DFT results

## Bi2 Cl8 Hg3 S2 (#12), (100) biaxial strain, ε = -0.8%
rev-vdW-DF2 results
cell volume per atom: 26.6 Å^3/atom
experiment: unstrained Bi2 Cl8 Hg3 S2 (C2/m): volume = 26.40 Å³/atom (293 K, diffraction)